Simulation summary

crystal  symmetry  system  method  remark  result  experiment
NiTa2O6  P42/mnm  -  revPBE  -  formation enthalpy -2.2 eV per atom  -
strontium tetraborate  Pmn21  -  PBE+D3  -  formation enthalpy -2.7 eV per atom  formation enthalpy = -3332.6 kJ/mol (orthorhombic, 298 K)
diamond cubic silicon  Fd-3m  -  DFT (r2SCAN)  -  electronic contribution to the dielectric constant 11.5  electronic permittivity = 11.9 (300 K)
LiCrGe2O6  P21/c  -  r2SCAN+D3  -  formation enthalpy -2.1 eV per atom  -
TmPt2  Fd-3m  -  r2SCAN+D4  -  formation enthalpy -1.2 eV per atom  -
monoclinic samarium niobate  -  -  DFT (LDA)  -  unit-cell parameter a 7.022 Å; b 10.977 Å; lattice constant c 5.059 Å; unit-cell angle β 130.69 °  b = 11.18 Å (powder XRD, on the paper's own axes)
rutile-type chromium dioxide  -  -  vdW-DF-cx  -  unit-cell parameter a 4.402 Å; lattice constant c 2.899 Å  a = 4.41, c = 2.91 Å (tetragonal)
chalcopyrite copper gallium telluride  -  -  PBEsol, at 300 K with vibrations, on the crystal relaxed again in that  -  atomic volume 27 A^3/atom  -
Mo5Ge3  P63/mcm  -  vdW-DF-cx  -  spin magnetic moment μS on the molybdenum atom 0.00 μ_B  -
BaMnF4  Cmc21  -  r2SCAN+rVV10  -  c33 66.6 GPa; c44 20.9 GPa; c66 24.8 GPa  -
hcp terbium metal  P63/mmc  -  LAK  -  unit-cell parameter a 3.683 Å; lattice constant c 5.945 Å  a = 3.601, c = 5.693 Å (α (hcp), 293 K)
cubic lead difluoride  -  -  revTPSS  -  Γ-point TO mode frequency 105 cm⁻¹  zone-centre TO phonon = 102 cm⁻¹ (fluorite, 298 K)
211 MAX phase vanadium aluminum carbide  -  -  r2SCAN+rVV10  the same as without the splitting, since it is a metal in r²SCAN+rVV10  ω_max(Γ) with LO-TO splitting 705 cm⁻¹  -
nickel orthotellurate  R3  -  PBE0  in its own antiferromagnetic order  net magnetization 0.0 μB/atom  -
delta-aluminum oxide hydroxide  Pmn21  -  BEEF-vdW  -  formation enthalpy -2.2 eV per atom  AlO(OH) (boehmite, Cmcm): formation enthalpy = -996.4 kJ/mol (298.15 K)
B1 lithium bromide  -  on the r2SCAN structure  HSE06 with spin-orbit coupling  -  calculated band gap 6.0 eV  band gap = 7.6 eV (rock salt, mostly low-temperature values)